{"compound": "(100)-cut slab of alpha-PbO2-type TiO2 (Pbcn) with 2 cationic layers and vacuum on both sides", "system": "indexed on a 4.5 × 5.5 × 4.9 Å cell, bare", "method": "one-shot HSE06 on r2SCAN+rVV10 orbitals and geometries", "remark": "not checked against measurements; the film left that phase as it relaxed, and what it became depends on the search; these methods wrongly put other TiO2 phases below rutile", "total energy referenced to the bulk rutile structure (space group P42/mnm) [meV per cation]": 970.3}
{"compound": "interstitial H near the interface of amorphous Al2O3 on β-Ga2O3(-201)", "system": "1.2 Å into the amorphous Al2O3 from interface 2, bonded to 1 O at charge +1, bonded to 1 Ga at charge -1", "method": "HISS", "remark": "one site in one model; the same calculation in HSE06 missed its lab check", "spacing of the (q/q−1) and (q+1/q) charge transition levels, U_eff = ε(q/q−1) − ε(q+1/q), at q = 0 [eV]": -3.80}
{"compound": "α-Al2O3", "system": "Zr_Al, charge 0, spin 1/2, about C1 symmetry, nucleus: Al with 6 O at 1.80 to 2.00 Å, 3.25 Å from the atom with the most spin", "method": "DFT-HSE06", "remark": "the isotropic part lacks core polarization", "smallest-magnitude principal value of the ²⁷Al hyperfine tensor [MHz]": 15.1, "intermediate-magnitude principal component of A(²⁷Al) [MHz]": 16.2, "aluminum-27 A-tensor principal value with the largest magnitude [MHz]": 18.2}
{"compound": "amorphous In-Ga-Zn oxide (In:Ga:Zn = 4:2:3)", "system": "O atom (bonded to 1 In, 2 Ga and 1 Zn; 3.03 Å from the defect) at interstitial H (charge +1; as a hydroxyl; nearest metals Zn at 2.5 Å, Zn at 2.5 Å, In at 2.5 Å, Ga at 2.8 Å and Ga at 2.8 Å)", "method": "HSE06 on r2SCAN geometries", "remark": "such values missed their lab check; a learned potential made the glass", "¹⁷O quadrupole coupling C_Q (eQV_zz/h) [MHz]": 2.87}
{"compound": "transfer of one H atom from adsorbed cyclo[CH(SiH)CHCHCHCH] to the surface, giving cyclo[CH(Si)CHCHCHCH]*, on the silicon-terminated (10-12) facet of TaSi2", "method": "rev-vdW-DF2", "remark": "this method missed its lab check", "activation barrier relative to the adsorbed reactant [eV]": 0.03}
{"compound": "gas-phase reaction Zr(OMe)4(PMe3) → Zr(OMe)4 + PMe3", "method": "ωB97M(2)//PBE0-D3(BJ)", "remark": "not checked against measurements", "bond dissociation enthalpy at 298 K [kJ mol⁻¹]": 43.1}
{"compound": "surface reaction TiI4* + AlI2* → AlI3* + TiI3* on the Al-terminated γ-TiAl(110) surface", "method": "harmonic transition-state theory on r2SCAN+rVV10//rev-vdW-DF2", "remark": "the same calculation in rev-vdW-DF2 missed its lab check on barriers; the energy of spin polarization is rev-vdW-DF2's; an adsorbed state has a lower form, perhaps behind a barrier; the path may rise further; a lower minimum lies just before the saddle; only an estimate, as no saddle converged; the slab's lower magnetic state isn't used; a reactant or product has no intact minimum; further bonds break past the saddle", "200 °C forward rate constant per site at unit coverages, log10(k/s⁻¹)": 11.9, "300 °C forward rate constant per site at unit coverages, log10(k/s⁻¹)": 12.0, "400 °C forward rate constant per site at unit coverages, log10(k/s⁻¹)": 12.0}
{"compound": "gaseous butyrolactone", "system": "name: γ-butyrolactone", "method": "ωB97M-V//ωB97X-D3(BJ)", "cation relaxation energy (E_relaxed − E_neutral geometry) [eV]": -0.31}
{"compound": "antiparallel bilayer of GaS in AbbA CbbC stacking", "system": "sites lettered from the bottom, anions in capitals", "method": "r2SCAN+rVV10", "d_int (distance between the layers' facing atomic planes) [Å]": 3.187, "rigid-layer shear (C) mode frequency [cm^-1]": 15.7, "rigid-layer LBM frequency [cm^-1]": 28.5}
{"compound": "CaNi4B", "space_group": "P6/mmm, hexagonal", "method": "DFT-r2SCAN", "cell parameter a [Å]": 4.995, "c-axis lattice parameter [Å]": 6.774, "lab value": "a = 5.066, c = 6.844 Å (diffraction)"}
{"compound": "clean Si(001)-(2×1) with a top layer of Ge", "system": "reaction Ga (adatom) + Ge (top layer) → Ga (top layer) + Ge (adatom) (incorporation of an adatom), 2.36 nm² cell", "method": "r2SCAN+rVV10", "remark": "not checked against measurements", "reaction energy for incorporation (negative = exothermic) [eV]": 0.01}
{"compound": "gaseous TiF2(OH)2", "system": "name: difluorodihydroxotitanium", "method": "PBE0-D3(BJ)//ωB97X-D3(BJ)", "remark": "not checked against measurements", "IP_vert [eV]": 12.22, "adiabatic ionization potential [eV]": 11.32, "electron affinity (vertical) [eV]": 0.12, "electron affinity E(optimized neutral) − E(optimized anion) [eV]": 0.87, "vertical detachment energy of the anion [eV]": 1.82}
{"compound": "O2 interstitial in amorphous Ga-Zn oxide with a cation ratio of Ga:Zn = 5:1", "system": "at a site beside a void where it rests at charge 0 as a triplet O2 molecule, with O bonded to no metal, and O bonded to no metal", "method": "HISS", "remark": "a learned potential made the glass; not checked against measurements, and a related check on crystals missed; one site in one model", "(0/2-) CTL below the CBM [eV]": 1.20, "(0/-) CTL below the CBM [eV]": 1.46, "(-/2-) CTL below the CBM [eV]": 0.95}
{"compound": "clean AlAs(110)", "system": "band of the umbrella of CH3 bonded to C (3 modes per cell) at the reacting site after the step AsH2C(CH3)3(g) → AsHC(CH3)3* + H* (at two bonded surface atoms (bare Al and bare As)), 1.4 nm² cell", "method": "DFT-PBEsol", "remark": "not checked against measurements; the product may have lower forms; rough, from few k-points", "sum of the two in-plane components of the infrared intensity per cell [km/mol]": 21}
{"compound": "α-quartz SiO2(0001) surface with 9.7 geminal OH groups per nm²", "system": "etch step (*O)2SiF2 + Cl2(g) → (*O)SiClF2 + *OCl (Cl2 breaking the Si-O back bond), 1.44 nm² cell", "method": "transition-state theory on HSE06-D3(BJ)//r2SCAN+rVV10", "remark": "r2SCAN+rVV10 missed its lab check on barriers; a lower path may exist", "log₁₀[r(1 Torr, 25 °C)/s⁻¹] for reaction from the gas phase (r per free site)": -44.6, "log₁₀[r(1 Torr, 250 °C)/s⁻¹] for reaction from the gas phase (r per free site)": -24.7, "log₁₀[r(1 Torr, 600 °C)/s⁻¹] for reaction from the gas phase (r per free site)": -14.0, "log10 k (k in s⁻¹, reaction from the adsorbed state, 25 °C)": -39.8, "log10 k (k in s⁻¹, reaction from the adsorbed state, 250 °C)": -17.9, "log10 k (k in s⁻¹, reaction from the adsorbed state, 600 °C)": -6.3}
{"compound": "bare W(110) slab", "system": "(cyclopentadienyl)tris(dimethylamido)hafnium adsorbed on a full inhibitor layer of HCOOH (bound by HCOOH → CHO2* + ½ H2; 7.4 per nm²), less one molecule per cell,, 1.48 nm² cell", "method": "optB88-vdW//r2SCAN+rVV10", "remark": "not checked against measurements", "molecular adsorption energy (negative if bound) [eV]": -1.18}